Calculated properties

Sc₅Bi₄Te in I4/m / DFT-PBEsol / formation energy -0.85 eV/atom
V₄Rh₅, (100) film, ~8 Å thick ({110} of the parent cubic lattice) / DFT-r2SCAN / density of states within about 0.2 eV of the Fermi level 1.206 states/eV per atom
Ti₄AuIn₃(110) surface in P4/mmm, 8.3 Å thick layer / DFT-HSE06 / density of states within about 0.2 eV of the Fermi level 0.755 states/eV per atom
InSnCrF₆ in P3, sheet, thickness 1 layer / MS1 (remark: doubtful: it includes the strain energy of another functional's geometry) / formation energy -2.30 eV/atom
AuCuInSn₃ in P3m1, As-on-Sn substitution (AsSn) (site 4 of 6), 1/18 substitution / DFT-HSE06 / density of states within about 0.4 eV of the Fermi level 0.341 states/eV per atom
Mg₄YAg in Pmma / optPBE-vdW / density of states within about 0.4 eV of the Fermi level 0.513 states/eV per atom
Ir₂O₂F₃(001) surface in C2/c, 13.6 Å thick layer / BEEF-vdW / calculated band gap 0.00 eV
Na₉TaV₂Te₁₂ in P3m1 / PET-MAD-S 1.6 (machine-learned potential) / volume 31.0 Å³/atom
Ta3B2 in P4/mbm, Sb substituting for Ta (12-fold site), 1 in 18 / DFT-r2SCAN / substitution energy 3.23 eV
Ta₁₀Nb(001) surface in C2/m, 21.3 Å thick layer / rev-vdW-DF2 (remark: doubtful: it includes the strain energy of another functional's geometry) / surface energy 2.96 J/m2
Pt₂NiAl₄(10-10) surface in R-3m, 3.6 Å thick layer / DFT-r2SCAN / work function 4.17 eV
Ba₂Ga₃Sn₅ in C222, Sb-on-Sn substitution (SbSn) (site 1 of 4), 1/15 substitution / DFT-PBEsol / density of states within about 0.4 eV of the Fermi level 0.433 states/eV per atom
HfCo₂NiSi₅ in P3m1, Sn-on-Si substitution (SnSi) (site 5 of 5), 1/20 substitution / rev-vdW-DF2 / density of states within about 0.4 eV of the Fermi level 0.382 states/eV per atom
Nb₂Ru₃Ni₃Al₄ in P1 / DFT-HSE06 / density of states within about 0.4 eV of the Fermi level 0.337 states/eV per atom
K2NiF4-type dicalcium silicate(100) surface, 5.3 Å thick layer / rigid-ion Morse (force field) / surface energy 1.46 J/m2
Ba₆Pt₂Au(10-10) surface in P-31m, 20.5 Å thick layer / PET-MAD-S 1.6 (machine-learned potential) / surface energy 0.57 J/m2
LaLuO3 in P-6m2 / DFT-PBEsol / bulk modulus 111 GPa
wurtzite-derived Mg₂PN₃, Sb-on-P substitution (SbP), 1/12 substitution / DFT-r2SCAN / calculated widest gap near the Fermi level 3.686 eV / calculated gap between filled and empty levels 3.686 eV; vs lab value: undoped Mg2PN3 (Cmc21): band gap 5.3 eV (powder, N K-edge X-ray emission and absorption spectroscopy)
Cs2CaCd2S4 in C2/m, neutral Cu interstitial, 36-atom cell / DFT-r2SCAN / largest shift of a host atom 0.486 Å
stibnite Sb2S3 in Pnma, Ca substituting for Sb (3-fold site), 1 in 16 / optB86b-vdW (remark: doubtful: it includes the strain energy of another functional's geometry) / substitution energy -3.03 eV
Sr2Au2PAs in P-6m2, neutral Au-on-As antisite, 24-atom cell / DFT-HSE06 / calculated gap between filled and empty levels 0.000 eV
V₂CoNiSi₂(11-20) surface in R-3m, 7.6 Å thick layer / DFT-PBEsol / net magnetic moment 0.37 μB/atom
aragonite (calcium carbonate), (001) slab, 7.9 Å thick layer / HISS / calculated band gap 6.33 eV
Mg₂ZnWO₆ in R3, Ca-on-Mg substitution (CaMg) (site 2 of 2), 1/8 substitution / DFT-HSE06 (remark: doubtful: it includes the strain energy of another functional's geometry) / substitution energy -0.40 eV
Mg₆In₂Ga in P-62m / N12 (remark: doubtful) / density of states within about 0.4 eV of the Fermi level 0.316 states/eV per atom
SrAgCu₂Sb₂ in P-3m1, In-on-Sb substitution (InSb), 1/8 substitution / r2SCAN+SOC / density of states within about 0.4 eV of the Fermi level 0.338 states/eV per atom
Ba₃Sc₂ZrO₉ in P-3m1, Y-on-Sc substitution (YSc), 1/4 substitution / SevenNet-0 (machine-learned potential) / substitution energy 0.49 eV
trigonal Na3InCl6 in P-31c, (0001) surface, 6.2 Å film / DFT-HSE06 / calculated band gap 5.44 eV
SrLaPSe in R3m, neutral Se-on-P antisite, 28-atom cell, from the pure elements / PBEsol+D3(BJ) (remark: doubtful: it includes the strain energy of another functional's geometry) / formation energy -1.55 eV
LaNbPO in P4/nmm, (100) surface, 10.0 Å film / MS0 / density of states within about 0.2 eV of the Fermi level 0.451 states/eV per atom
potassium nitrite(001) surface in P2₁/c, 16.8 Å thick layer / MACE-MPA-0 (machine-learned potential) / surface energy 0.14 J/m2
BaSr₂Zn(110) surface in P4/mmm, 11.2 Å thick layer / DFT-PBEsol / work function 2.57 eV